Computed values

With DFT (LDA), we obtain for TiTa3 (Cmmm) a near-Fermi-level density of states (DOS, window half-width ≈ 0.2 eV) of 1.613 states/eV per atom and an average band velocity magnitude at EF of 3.476 10⁵ m/s.
With DFT-PBEsol, we obtain for gallium antimonide an arithmetic mean of the Voigt and Reuss shear moduli of 31.01 GPa, an E_VRH of 77.46 GPa, an elastic constant C11 of 80.68 GPa, an elastic constant C12 of 36.80 GPa, an elastic constant C44 of 39.10 GPa and a VRH Poisson's ratio of 0.249. As measured, it has a shear modulus of 35.4 GPa (zincblende, isotropic polycrystal average), a Young's modulus of 85 GPa (polycrystal, 298 K), a C11 of 88.5 GPa (cubic, 298 K), a C12 of 40.33 GPa (298 K, ultrasonic wave velocities), a C44 of 43.2 GPa (ZnS type, single crystal, adiabatic) and a Poisson's ratio of 0.3 (sphalerite).
Calculations on hexagonal YCdGe (P63/mmc, No. 194) with DFT-PBE yield a volume of 22.6 A^3/atom.
Calculations on Cd2STe (P-4m2) with Stillinger-Weber (force field) yield a volume of 29.1 A^3/atom.
Calculations on tetragonal HfTiCN (P4/mmm, No. 123) with DFT-PBEsol yield a K0 of 272 GPa.
With rigid-ion Morse (force field), we obtain for Li2O (Fm-3m) (+1.5% shear strain between [001] and [110]) a lowest zone-center optical phonon frequency (negative if imaginary) of 483.2 1/cm.
Calculations on cubic ordered Ti0.5Zr0.5Ni (Fm-3m, No. 225) with SevenNet-0 (machine-learned potential) (remark: without LO-TO splitting) yield an ω_max(Γ) of 188 1/cm.
Calculations on gray tin (tin) with DFT (r2SCAN) yield a lattice parameter along the a axis of 6.568 Å, a density ρ of 5.565 g/cm³, an average distance from each atom to its closest neighbor of 2.844 Å, a minimum distance from Sn to its nearest neighbors of 2.844 Å and a first-shell Sn bond distance (max.) of 2.844 Å. Measurements on Sn (Fd-3m) find a = 6.49 Å (293 K, semiconducting tin) and a density of 5770 kg/m³ (grey, 298 K).
With DFT-PBEsol, we obtain for NiAs-type vanadium phosphide (P63/mmc, No. 194) a near-Fermi-level density of states (DOS, window half-width ≈ 0.2 eV) of 0.593 states/eV per atom, an arithmetic mean of the Voigt and Reuss shear moduli of 114.5 GPa, an E_VRH of 285.1 GPa, an elastic constant C11 of 244.5 GPa, an elastic constant C12 of 107.6 GPa and an elastic constant C13 of 173.4 GPa.
With PET-OMAD-S (machine-learned potential), we obtain for rutile-type zinc difluoride (biaxial ε∥ = +1%, (001) plane) a strain energy per atom of 0.917 meV atom⁻¹ and a ⟨σ∥⟩ (tension positive) of 1.240 GPa.
With DFT-PBEsol, we obtain for 3C-silicon carbide (under an applied pressure of 20 GPa) an arithmetic mean of the Voigt and Reuss shear moduli of 201.1 GPa, an E_VRH of 491.4 GPa, an elastic constant C11 of 463.2 GPa, an elastic constant C12 of 210.4 GPa and an elastic constant C44 of 274.4 GPa. When SiC (F-43m) at ambient pressure is measured, the Young's modulus is 448 GPa. When SiC (cubic, F-43m) at ambient pressure is measured, the C11 is 390 GPa, the C12 is 142 GPa and the C44 is 256 GPa. When SiC (β, ZnS type, F-43m) at ambient pressure is measured, the shear modulus is 168 GPa.
Calculations on hcp Ag (P63/mmc) (-0.5% biaxial strain in the (0001) plane) with EAM (force field) yield a volume of 17.0 A^3/atom. In the lab, unstrained Ag (P63/mmc) shows a volume of 17.81 Å³/atom (diffraction).